Simulation summary

wurtzite GaN (P63mc) by revPBE (remark: doubtful: it includes the strain energy of another functional's geometry) -> formation energy -0.32 eV atom⁻¹; vs experimental value: formation enthalpy -130 kJ/mol (a quantity whose measured values have been debated)
CuAl2CGe (P3m1) by PET-OMAD-S (machine-learned potential) -> formation energy 0.26 eV atom⁻¹
HfTi3Si4 (Pm) by DFT (PBE) -> formation energy -0.77 eV atom⁻¹
Ca3TiCAs2 (P-6m2) by MACE-MPA-0 (machine-learned potential) -> formation energy -0.36 eV atom⁻¹
WFeB (Fmmm) by r2SCAN meta-GGA (remark: doubtful: it includes the strain energy of another functional's geometry) -> formation energy -0.11 eV atom⁻¹
NaHF2 (R-3m) by DFT (PBEsol) -> formation energy -2.29 eV atom⁻¹; vs experimental value: formation enthalpy -920.5 kJ/mol, or -2.385 eV/atom (298.15 K, evaluated thermochemical table)
cubic K2ReCl6 by PET-OMat-S (machine-learned potential) -> formation energy -1.47 eV atom⁻¹; vs experimental value: formation enthalpy -1333 kJ/mol
MgSnN2 (P3m1) by SevenNet-l3i5 (machine-learned potential) -> formation energy -0.28 eV atom⁻¹
Mg3S2Se (P3m1) by r2SCAN meta-GGA -> formation energy -1.59 eV atom⁻¹
CoFe (Fd-3m) by DFT (PBEsol) -> formation energy 0.08 eV atom⁻¹
InAlSeTe (P3m1) by rev-vdW-DF2 -> formation energy -0.43 eV atom⁻¹
γ-WO3 by LAK (remark: doubtful: it includes the strain energy of another functional's geometry) -> formation energy -2.40 eV atom⁻¹; vs experimental value: formation enthalpy -842.7 kJ/mol (monoclinic, 298 K)